| crystal | space group | system | theory | remark | ω_max(Γ) [1/cm] | measured |
|---|---|---|---|---|---|---|
| AlNaSi | P4/nmm | +1% biaxial strain in the (110) plane, other dimensions held | PET-OMat-S (machine-learned potential) | without LO-TO splitting | 370 | - |
| GeO8Ti3 | P312 | -1.5% uniaxial strain along [0001] | PET-OMat-S+D3(BJ) (machine-learned potential) | without LO-TO splitting | 1021 | - |
| L10 NiZn | P4/mmm | - | PBE | without LO-TO splitting | 249 | - |
| trigonal tellurium | - | -1.5% biaxial strain in the (0001) plane | PBE+D3(BJ) | without LO-TO splitting | 126 | unstrained Te (P3221): highest zone-centre phonon 142 cm⁻¹ (Raman) |
| CoRuAl | F-43m | - | SevenNet-0 (machine-learned potential) | without LO-TO splitting | 263 | - |
| MoSSe | P63mc | +0.8% biaxial strain in the (0001) plane | GFN1-xTB (tight binding) | doubtful: it relaxed to a cell whose proportions differ from the given one's by over 8%; without LO-TO splitting | 362 | MoSSe (Janus 2H-type monolayer, P3m1): highest zone-centre phonon 441 cm⁻¹ (monolayer, 298 K, Raman) |
| Na6O8SnW | P2 | - | PET-MAD-S 1.6 (machine-learned potential) | without LO-TO splitting | 767 | - |
| Cd2IP | R3m | -1.5% biaxial strain in the (0001) plane | PBE+D3(BJ) | without LO-TO splitting | 308 | - |
| HgBe4SSe4 | Imm2 | - | PET-MAD-S 1.6 (machine-learned potential) | without LO-TO splitting | 588 | - |
| ordered Sn0.375Si0.625 | C2/c | - | GFN1-xTB (tight binding) | without LO-TO splitting | 505 | - |
| ordered Cd0.5Zn0.5Se | P3m1 | - | LDA | without LO-TO splitting | 220 | - |
| SrSn2As2 | R-3m | +0.8% biaxial strain in the (0001) plane | revPBE+D3(BJ) | without LO-TO splitting | 195 | - |
| ordered Ag2Sb0.5As0.5 | P4mm | - | PET-MAD-S 1.6 (machine-learned potential) | without LO-TO splitting | 160 | - |
| ordered Cd0.75Zn0.25S0.75Se0.25 | R3m | +0.8% biaxial strain in the (10-10) plane | PBEsol | without LO-TO splitting | 284 | - |
| AsB6N5 | R32 | - | GFN1-xTB (tight binding) | without LO-TO splitting | 1385 | - |
| AuBiNiSn | P3m1 | - | PET-OMat-S (machine-learned potential) | without LO-TO splitting | 207 | - |